{"formula": "LaOs3Si2", "sg": "P6/mmm", "xc": "r2SCAN meta-GGA", "remark": "doubtful", "density of states within about 0.2 eV of the Fermi energy [states/eV per atom]": 0.803}
{"formula": "Cr3Mn3Pt2", "sg": "P-6m2", "case": "on the lattice of Mo3Mn3Pt2", "xc": "r2SCAN meta-GGA", "remark": "doubtful", "density of states within about 0.2 eV of the Fermi energy [states/eV per atom]": 1.034}
{"formula": "PdNi", "sg": "Pmmn", "xc": "r2SCAN meta-GGA", "density of states within about 0.2 eV of the Fermi energy [states/eV per atom]": 1.184, "⟨vF⟩ [10⁵ m/s]": 2.792, "spin polarization near EF [%]": -79.30, "maximum atom-resolved spin moment [μ_B]": 0.902}
{"formula": "LaNbO3", "sg": "Pm-3m", "xc": "r2SCAN meta-GGA", "density of states within about 0.2 eV of the Fermi energy [states/eV per atom]": 0.475, "Hill-averaged shear modulus GH [GPa]": 35.95, "E_Hill [GPa]": 101.7, "elastic stiffness coefficient c11 [GPa]": 354.3, "elastic stiffness coefficient c12 [GPa]": 122.2, "elastic stiffness coefficient c44 [GPa]": 11.79}
{"formula": "Si2CGe", "sg": "R3m", "xc": "DFT (PBE)", "density of states within about 0.2 eV of the Fermi energy [states/eV per atom]": 0.167}
{"formula": "Ti4NbN5", "sg": "C2/m", "xc": "DFT-LDA", "density of states within about 0.2 eV of the Fermi energy [states/eV per atom]": 0.426}
{"formula": "Ta", "sg": "Im-3m", "case": "+1.5% biaxial strain in the (001) plane", "xc": "WC", "density of states within about 0.2 eV of the Fermi energy [states/eV per atom]": 1.348, "⟨vF⟩ [10⁵ m/s]": 5.924, "strain energy [meV atom⁻¹]": 5.621, "mean in-plane stress (negative in compression) [GPa]": 3.354}
{"formula": "NiAl", "sg": "R-3m", "case": "started as C2/m", "xc": "DFT (PBE)", "density of states within about 0.2 eV of the Fermi energy [states/eV per atom]": 0.405, "⟨vF⟩ [10⁵ m/s]": 6.245, "Hill-averaged shear modulus GH [GPa]": 60.45, "E_Hill [GPa]": 158.9, "elastic stiffness coefficient c11 [GPa]": 217.2, "elastic stiffness coefficient c12 [GPa]": 98.35, "experiment": "NiAl (Pm-3m): shear modulus 71.5 GPa (polycrystal, 295 K), Young's modulus 184 GPa (single crystal, aggregate average of measured single-crystal constants)"}
{"formula": "Ga2NP", "sg": "R3m", "xc": "DFT-LDA", "density of states within about 0.2 eV of the Fermi energy [states/eV per atom]": 0.083}
{"formula": "NbTaSi2", "sg": "Pmm2", "case": "-1% uniaxial strain along [001]", "xc": "DFT (PBEsol)", "density of states within about 0.2 eV of the Fermi energy [states/eV per atom]": 0.380, "⟨vF⟩ [10⁵ m/s]": 6.933, "strain energy [meV atom⁻¹]": 0.817, "σ_uniaxial (tensile > 0) [GPa]": -1.683}
{"formula": "ZrTi3Si4", "sg": "Pmm2", "case": "at 10 GPa", "xc": "DFT (PBE)", "density of states within about 0.2 eV of the Fermi energy [states/eV per atom]": 0.550}
{"formula": "HfNbC2", "sg": "R-3m", "case": "on the lattice of HfWC2", "xc": "r2SCAN meta-GGA", "density of states within about 0.2 eV of the Fermi energy [states/eV per atom]": 0.293, "⟨vF⟩ [10⁵ m/s]": 6.916}
{"formula": "LaCu2", "sg": "P6/mmm", "case": "at 1.5 GPa", "xc": "DFT (PBE)", "density of states within about 0.2 eV of the Fermi energy [states/eV per atom]": 0.603, "⟨vF⟩ [10⁵ m/s]": 5.409}
{"formula": "nickeline (NiAs)", "sg": "P63/mmc", "case": "at 2.5 GPa", "xc": "AM05", "density of states within about 0.2 eV of the Fermi energy [states/eV per atom]": 0.542, "⟨vF⟩ [10⁵ m/s]": 5.550}
{"formula": "K2TiMoO6", "sg": "P4/mmm", "case": "at 15 GPa", "xc": "DFT (PBEsol)", "density of states within about 0.2 eV of the Fermi energy [states/eV per atom]": 0.087}
{"formula": "InGaAs2", "sg": "R-3m", "case": "on the lattice of InGaSb2", "xc": "r2SCAN meta-GGA", "density of states within about 0.2 eV of the Fermi energy [states/eV per atom]": 0.694}
{"formula": "PbSrCuO3", "sg": "Imm2", "xc": "r2SCAN meta-GGA", "density of states within about 0.2 eV of the Fermi energy [states/eV per atom]": 0.117}
{"formula": "rhombohedral nickel subsulphide", "case": "+3% biaxial strain in the (0001) plane, other dimensions held", "xc": "rev-vdW-DF2", "density of states within about 0.2 eV of the Fermi energy [states/eV per atom]": 0.450, "strain energy [meV atom⁻¹]": 21.96, "mean in-plane stress (negative in compression) [GPa]": 8.387}
{"formula": "Sn2SiGe3", "sg": "P3m1", "xc": "DFT (PBEsol)", "remark": "doubtful", "density of states within about 0.2 eV of the Fermi energy [states/eV per atom]": 0.042}
{"formula": "Hf3P2S3", "sg": "P-62m", "case": "-4.5% biaxial strain in the (0001) plane", "xc": "DFT (PBEsol)", "density of states within about 0.2 eV of the Fermi energy [states/eV per atom]": 0.169}
{"formula": "cubic molybdenum monocarbide", "sg": "Fm-3m", "xc": "DFT (PBE)", "density of states within about 0.2 eV of the Fermi energy [states/eV per atom]": 0.644, "⟨vF⟩ [10⁵ m/s]": 5.789}
{"formula": "Mn3Ru3In2C2", "sg": "P4mm", "case": "+1.2% shear strain between [001] and [110]", "xc": "DFT (PBEsol)", "density of states within about 0.2 eV of the Fermi energy [states/eV per atom]": 0.648, "spin polarization near EF [%]": -20.78, "maximum atom-resolved spin moment [μ_B]": 2.541, "strain energy [meV atom⁻¹]": 0.507, "stress in shear [GPa]": 1.120}
{"formula": "Pd6AlBBi", "sg": "P-6", "case": "-1.2% uniaxial strain along [0001]", "xc": "r2SCAN meta-GGA", "density of states within about 0.2 eV of the Fermi energy [states/eV per atom]": 0.292, "strain energy [meV atom⁻¹]": 0.724, "σ_uniaxial (tensile > 0) [GPa]": -1.410}
{"formula": "elemental silver", "xc": "revPBE", "density of states within about 0.2 eV of the Fermi energy [states/eV per atom]": 0.280, "⟨vF⟩ [10⁵ m/s]": 13.83, "Hill-averaged shear modulus GH [GPa]": 24.69, "E_Hill [GPa]": 67.03, "elastic stiffness coefficient c11 [GPa]": 96.23, "elastic stiffness coefficient c12 [GPa]": 69.46, "experiment": "shear modulus 29 GPa (fcc), Young's modulus 83 GPa (fcc), C11 124 GPa (single crystal, 300 K), C12 92 GPa (cubic, single crystal, 298 K, adiabatic)"}